{"formula": "Sn3AgAu", "sg": "C2, No. 5", "xc": "PBEsol", "formation energy [eV per atom]": -0.07}
{"formula": "TiCoCuAl", "sg": "Pmm2", "xc": "LDA", "formation energy [eV per atom]": -0.26}
{"formula": "PbBaSO6", "sg": "F-43m, No. 216", "xc": "PBE", "formation energy [eV per atom]": -1.08}
{"formula": "NiScP", "sg": "Pnma, No. 62", "xc": "r²SCAN", "remark": "doubtful: it includes the strain energy of another functional's geometry", "formation energy [eV per atom]": -1.28}
{"formula": "AlSb", "sg": "F-43m", "xc": "PET-MAD-S 1.6 (machine-learned potential)", "formation energy [eV per atom]": -0.26, "experimental value": "formation enthalpy -12.44 kcal/mol (sphalerite, 298 K, extrapolated from 800 K with constant ΔCp, solid-electrolyte emf)"}
{"formula": "Bi2GaAu", "sg": "P4/mmm, No. 123", "xc": "PBEsol", "formation energy [eV per atom]": 0.08}
{"formula": "NiCoV2Si2", "sg": "R3m, No. 160", "xc": "PET-OMat-S (machine-learned potential)", "formation energy [eV per atom]": -0.47}
{"formula": "WSnSe4", "sg": "P2/m, No. 10", "xc": "rev-vdW-DF2", "formation energy [eV per atom]": -0.28}
{"formula": "Hf3NbO8", "sg": "Cmmm", "xc": "r²SCAN", "formation energy [eV per atom]": -3.51}
{"formula": "WRbN2F", "sg": "P4/mmm, No. 123", "xc": "PET-MAD-S 1.6 (machine-learned potential)", "formation energy [eV per atom]": -0.94}
{"formula": "AlAuCl4", "sg": "R-3m, No. 166", "xc": "PBE+D3(BJ)", "formation energy [eV per atom]": -0.56}
{"formula": "GaSc4YN6", "sg": "Cmmm, No. 65", "xc": "r²SCAN", "formation energy [eV per atom]": -1.72}
{"formula": "Ge2CO6", "sg": "C2, No. 5", "xc": "PBE+rVV10L", "remark": "doubtful: it includes the strain energy of another functional's geometry", "formation energy [eV per atom]": -1.36}
{"formula": "Sn3HfS8", "sg": "R-3m, No. 166", "xc": "MACE-MPA-0 (machine-learned potential)", "formation energy [eV per atom]": -0.67}
{"formula": "orthorhombic platinum silicide", "sg": "Pnma, No. 62", "xc": "PBEsol", "formation energy [eV per atom]": -0.73, "experimental value": "formation enthalpy -120 kJ/mol, or -0.62 eV/atom (298.15 K)"}
{"formula": "BiScAlN3", "sg": "P3m1", "xc": "r²SCAN", "formation energy [eV per atom]": -0.72}
{"formula": "ordered Sb2S1.5Te1.5", "sg": "Cm, No. 8", "xc": "PET-OMat-S (machine-learned potential)", "remark": "doubtful: it includes the strain energy of another functional's geometry", "formation energy [eV per atom]": -0.13}
{"formula": "Zn3SeTe2", "sg": "P3m1", "xc": "LDA", "formation energy [eV per atom]": -0.46}
{"formula": "Sc2PBr3", "sg": "P4/mmm", "xc": "BLYP", "formation energy [eV per atom]": -1.52}
{"formula": "Cd2SbCl", "sg": "P3m1, No. 156", "xc": "PET-OMat-S (machine-learned potential)", "formation energy [eV per atom]": -0.39}
{"formula": "MoNiP", "sg": "P-62m, No. 189", "xc": "MACE-MPA-0 (machine-learned potential)", "formation energy [eV per atom]": -0.33}
{"formula": "SiGeSeS3", "sg": "P1, No. 1", "xc": "PBE", "formation energy [eV per atom]": -0.45}
{"formula": "InCd2ScO5", "sg": "P63/mmc, No. 194", "xc": "SevenNet-0 (machine-learned potential)", "formation energy [eV per atom]": -1.81}
{"formula": "AgNiAu2", "sg": "F-43m, No. 216", "xc": "PBEsol", "formation energy [eV per atom]": 0.18}
{"formula": "ordered Sn0.5Si0.5O2", "sg": "C2, No. 5", "xc": "PBE", "remark": "doubtful: it includes the strain energy of another functional's geometry", "formation energy [eV per atom]": -1.99}
{"formula": "MnFe2Co", "sg": "Pmmm", "xc": "PET-OMat-S (machine-learned potential)", "formation energy [eV per atom]": 0.05}
{"formula": "ScGaN2", "sg": "Cm", "xc": "SevenNet-0 (machine-learned potential)", "formation energy [eV per atom]": -1.05}
{"formula": "WCrS4", "sg": "P-6m2", "xc": "LDA", "remark": "doubtful: it includes the strain energy of another functional's geometry", "formation energy [eV per atom]": -0.94}
{"formula": "Pt3Co3Fe2", "sg": "P-4m2, No. 115", "xc": "PET-OMat-S (machine-learned potential)", "formation energy [eV per atom]": -0.14}
{"formula": "Ru2CrLi", "sg": "Fm-3m, No. 225", "xc": "MACE-MPA-0 (machine-learned potential)", "formation energy [eV per atom]": 0.11}
{"formula": "Lu2CsCAs", "sg": "P4mm, No. 99", "xc": "r²SCAN", "remark": "doubtful: it includes the strain energy of another functional's geometry", "formation energy [eV per atom]": -0.55}
{"formula": "Zn8PdV3", "sg": "P4/mmm, No. 123", "xc": "LDA", "remark": "not the ground state; doubtful: it includes the strain energy of another functional's geometry", "formation energy [eV per atom]": -0.03}